Simulation summary

crystal & space group & case & method & mean atomic volume [Å³/atom] & lab value \\
\hline
CuAu-ordered In$_{0.5}$Ga$_{0.5}$P & - & - & DFT (PBE) & 23.5 & - \\
Li & Fm-3m & +1% biaxial strain in the (111) plane & MEAM (force field) & 21.6 & unstrained Li (Fm-3m): volume 21.35 Å³/atom (diffraction) \\
Ge$_3$Ni$_2$PdTaTi$_2$ & Amm2 & - & DFT (PBEsol) & 14.2 & - \\
NiW & P4/mmm & (001)-plane biaxial strain: -1.6% & DFT (PBEsol) & 12.8 & - \\
CuPt-ordered In$_{0.5}$Ga$_{0.5}$Sb & - & (0001)-plane biaxial strain: -1.6% & DFT (PBE) & 32.2 & - \\
ordered Hf$_{0.25}$Ti$_{0.75}$N & R$\bar{3}$m & +2% strain applied along the [0001] axis & DFT (PBEsol) & 9.9 & - \\
PtNi3Si4 & Pm & - & DFT (PBE) & 13.0 & - \\
SnGeSi & Cm & - & PET-MAD-S 1.6 (machine-learned potential) & 25.5 & - \\
Co$_6$FePt & Cmcm & - & DFT (PBEsol) & 11.2 & - \\
ordered Cd$_{0.5}$Hg$_{0.5}$Te$_{0.875}$Se$_{0.125}$ & P3m1 & - & Stillinger-Weber (force field) & 33.0 & - \\
BrNNb & Pmn2$_1$ & +1.5% strain applied along the [100] axis & rev-vdW-DF2 & 21.6 & - \\
LiO$_4$V$_2$ spinel & - & (001)-plane biaxial strain: -0.75% & DFT (PBEsol) & 9.6 & unstrained LiO4V2 (Fd-3m): volume 10.00 Å³/atom (295 K, diffraction) \\
SiO2 & P1 & -0.5% biaxial strain in the (001) plane & PET-MAD-S 1.6 (machine-learned potential) & 16.9 & unstrained SiO2 (P1): volume 14.74 Å³/atom (diffraction) \\
Ag$_2$S & Pn$\bar{3}$m & - & r2SCAN meta-GGA & 26.0 & Ag2S (P21/c): volume 18.93 Å³/atom (diffraction) \\
Hf$_2$Se$_3$Te$_3$Zr & P3m1 & (0001)-plane biaxial strain: +1% & PBE+D3(BJ) & 27.0 & - \\
TaSiC2 & P63mc & - & DFT (PBEsol) & 12.2 & - \\
Ag$_3$AsCa$_3$PSb & P$\bar{6}$ & (0001)-plane biaxial strain: +1% & DFT (PBEsol) & 21.5 & - \\
MoS$_2$Se$_2$Sn & P3m1 & - & PBE+D3(BJ) & 20.8 & - \\
TlCl & Pm-3m & - & DFT-LDA & 24.9 & volume 29.68 Å³/atom (diffraction) \\
beta-N$_4$Sn$_3$ & - & - & DFT (PBEsol) & 16.6 & - \\
θ-Al$_2$O$_3$ & - & (001)-plane biaxial strain: +1% & rigid-ion Morse (force field) & 9.0 & unstrained Al2O3 (C2/m): volume 9.37 Å³/atom (diffraction) \\
C$_3$CrMoTa & P3m1 & (0001)-plane biaxial strain: +2% & MACE-MPA-0 (machine-learned potential) & 10.3 & - \\
Co$_6$Ge$_6$Mg & P6/mmm & - & DFT (PBE) & 13.2 & volume 13.27 Å³/atom (diffraction) \\
B$_2$La$_3$N$_3$Ni$_2$ & I4/mmm & - & DFT-LDA & 13.5 & volume 14.30 Å³/atom (diffraction) \\
AlBN$_2$ & Cm & (001)-plane biaxial strain: +1% & PET-OMat-S (machine-learned potential) & 9.0 & - \\
Pt$_{10}$Sn$_3$Zn$_3$ & Amm2 & (100)-plane biaxial strain: -2.4% & SevenNet-0 (machine-learned potential) & 16.4 & - \\
rocksalt NTi & Fm$\bar{3}$m & (110)-plane biaxial strain: -2% & RPBE & 9.5 & unstrained NTi (Fm-3m): volume 9.51 Å³/atom (diffraction) \\
LiPdPt$_6$ & P4/mmm & - & PET-OMat-S (machine-learned potential) & 15.0 & - \\
NiPdPt$_2$ & Pmmm & - & EAM (force field) & 13.8 & - \\
Be12Pt & I4/mmm & - & CHGNet 0.3.0 (machine-learned potential) & 8.4 & - \\
Y2Pd2Pb & P4/mbm & -0.5% uniaxial strain along [001] & r2SCAN meta-GGA & 22.5 & unstrained Y2Pd2Pb (P4/mbm): volume 21.95 Å³/atom (diffraction) \\
ordered In$_{0.5}$Ga$_{0.5}$As$_{0.5}$Sb$_{0.5}$ & R3m & (0001)-plane biaxial strain: +0.5% & DFT (PBE) & 30.0 & - \\